Q: What does GGA-PBE give for KRh4O8 (I4/m, No. 87)?
A: The maximum on-site magnetic moment is 0.26 Bohr magnetons, the volume magnetization μ0M is 0.15 T, the absolute value of the spin polarization at EF is 45 % and the lowest energy among non-FM spin configurations, referenced to FM is 0.0 meV per magnetic atom.

Q: What does r2SCAN+U give for Ra2MnSiO6 (Pmc21, No. 26)?
A: The maximum on-site magnetic moment is 2.49 Bohr magnetons, the volume magnetization μ0M is 0.00 T and the lowest energy among non-FM spin configurations, referenced to FM is -127 meV per magnetic atom.

Experiment gives V2O3 (C2/c) an ordered moment of 1.2 μB (for V, neutron diffraction).
Q: What does r2SCAN+U give for monoclinic V2O3?
A: The maximum on-site magnetic moment is 1.46 Bohr magnetons, the volume magnetization μ0M is 0.00 T and the lowest energy among non-FM spin configurations, referenced to FM is -28 meV per magnetic atom.

Task: estimate the r2SCAN meta-GGA result for SrFe2S3 (Pm, No. 6).
Answer: maximum on-site magnetic moment 3.10 Bohr magnetons, volume magnetization μ0M 0.00 T and lowest energy among non-FM spin configurations, referenced to FM -191 meV per magnetic atom

Q: What does r2SCAN+U give for LiMn(CO3)2 (P-1, No. 2) (remark: the magnetic order is undecided)?
A: The maximum on-site magnetic moment is 3.44 Bohr magnetons, the volume magnetization μ0M is 0.00 T and the lowest energy among non-FM spin configurations, referenced to FM is -7 meV per magnetic atom.

Task: estimate the r2SCAN meta-GGA result for Ag(AsF6)F (P21/m).
Answer: maximum on-site magnetic moment 0.47 Bohr magnetons, volume magnetization μ0M 0.00 T and lowest energy among non-FM spin configurations, referenced to FM -76 meV per magnetic atom

Q: What does r2SCAN meta-GGA give for Re2CoN (P-6m2, No. 187)?
A: The maximum on-site magnetic moment is 1.56 Bohr magnetons, the volume magnetization μ0M is 0.00 T, the absolute value of the spin polarization at EF is 0.0 % and the lowest energy among non-FM spin configurations, referenced to FM is -14 meV per magnetic atom.

Task: estimate the r2SCAN meta-GGA result for KCr2SbO6 (Cmcm, No. 63).
Answer: maximum on-site magnetic moment 2.43 Bohr magnetons, volume magnetization μ0M 0.00 T and lowest energy among non-FM spin configurations, referenced to FM -10 meV per magnetic atom

Task: estimate the r2SCAN meta-GGA result for CoRuP (P-62m).
Answer: maximum on-site magnetic moment 1.03 Bohr magnetons, volume magnetization μ0M 0.52 T, absolute value of the spin polarization at EF 26 % and lowest energy among non-FM spin configurations, referenced to FM 25 meV per magnetic atom

Task: estimate the r2SCAN meta-GGA result for Hf7Ti5Sb4As2 (Amm2, No. 38).
Answer: maximum on-site magnetic moment 0.41 Bohr magnetons, volume magnetization μ0M 0.07 T, absolute value of the spin polarization at EF 44 % and lowest energy among non-FM spin configurations, referenced to FM 6 meV per magnetic atom

Task: estimate the r2SCAN meta-GGA result for Mn2C (P-3m1, No. 164).
Answer: maximum on-site magnetic moment 2.52 Bohr magnetons, volume magnetization μ0M 1.90 T, absolute value of the spin polarization at EF 32 % and lowest energy among non-FM spin configurations, referenced to FM 19 meV per magnetic atom

Task: estimate the r2SCAN meta-GGA result for Ba2Co2Al2F3 (P4/nmm, No. 129).
Answer: maximum on-site magnetic moment 1.10 Bohr magnetons, volume magnetization μ0M 0.00 T, absolute value of the spin polarization at EF 0.0 % and lowest energy among non-FM spin configurations, referenced to FM -64 meV per magnetic atom

Q: What does r2SCAN meta-GGA give for Mg2ScRuO6 (P1, No. 1)?
A: The maximum on-site magnetic moment is 1.55 Bohr magnetons, the volume magnetization μ0M is 0.00 T and the lowest energy among non-FM spin configurations, referenced to FM is -17 meV per magnetic atom.

Task: estimate the r2SCAN+rVV10 result for Ni2GeF8 (C2/m, No. 12).
Answer: maximum on-site magnetic moment 1.69 Bohr magnetons, volume magnetization μ0M 0.00 T and lowest energy among non-FM spin configurations, referenced to FM -1 meV per magnetic atom

Measurements on MnO2 (P42/mnm) find an ordered moment of 2.34 μB (for Mn).
Q: What does r2SCAN+U give for ramsdellite MnO2 (Pnma, No. 62)?
A: The maximum on-site magnetic moment is 2.59 Bohr magnetons, the volume magnetization μ0M is 0.00 T and the lowest energy among non-FM spin configurations, referenced to FM is -25.4 meV per magnetic atom.

Q: What does r2SCAN+U give for MnSiF6 (P21/c, No. 14) (remark: the magnetic order is undecided)?
A: The maximum on-site magnetic moment is 4.30 Bohr magnetons, the volume magnetization μ0M is 0.00 T and the lowest energy among non-FM spin configurations, referenced to FM is 0.0 meV per magnetic atom.

Task: estimate the r2SCAN+U+rVV10 result for BaVHO2 (P4/mmm, No. 123).
Answer: maximum on-site magnetic moment 1.42 Bohr magnetons, volume magnetization μ0M 0.00 T and lowest energy among non-FM spin configurations, referenced to FM -141 meV per magnetic atom

Task: estimate the r2SCAN meta-GGA result for Sr2NiSbO6 (I4/m) (remark: the magnetic order is undecided).
Answer: maximum on-site magnetic moment 1.67 Bohr magnetons, volume magnetization μ0M 0.00 T, absolute value of the spin polarization at EF 0.0 % and lowest energy among non-FM spin configurations, referenced to FM -3.9 meV per magnetic atom

Q: What does r2SCAN meta-GGA give for Ca2MgNi2 (P4/mbm)?
A: The maximum on-site magnetic moment is 0.11 Bohr magnetons, the volume magnetization μ0M is 0.02 T, the absolute value of the spin polarization at EF is 13 % and the lowest energy among non-FM spin configurations, referenced to FM is 0.0 meV per magnetic atom.

Q: What does r2SCAN+rVV10 give for Au2TcI6 (C2/m, No. 12)?
A: The maximum on-site magnetic moment is 2.03 Bohr magnetons, the volume magnetization μ0M is 0.00 T and the lowest energy among non-FM spin configurations, referenced to FM is -9 meV per magnetic atom.

Task: estimate the r2SCAN meta-GGA result for Fe5Zn2P (I4/mcm, No. 140).
Answer: maximum on-site magnetic moment 2.76 Bohr magnetons, volume magnetization μ0M 1.55 T, absolute value of the spin polarization at EF 26 % and lowest energy among non-FM spin configurations, referenced to FM 55 meV per magnetic atom

Task: estimate the r2SCAN+U result for KNi4F12 (R-3, No. 148).
Answer: maximum on-site magnetic moment 1.63 Bohr magnetons, volume magnetization μ0M 0.28 T and lowest energy among non-FM spin configurations, referenced to FM 34 meV per magnetic atom

Task: estimate the r2SCAN+U+rVV10 result for K3NaFeCl6 (P21/m, No. 11) (remark: the magnetic order is undecided).
Answer: maximum on-site magnetic moment 3.56 Bohr magnetons and volume magnetization μ0M 0.10 T

Q: What does r2SCAN+U give for LiMnAlF7 (Cc) (remark: the magnetic order is undecided)?
A: The maximum on-site magnetic moment is 3.27 Bohr magnetons, the volume magnetization μ0M is 0.44 T and the lowest energy among non-FM spin configurations, referenced to FM is 0.0 meV per magnetic atom.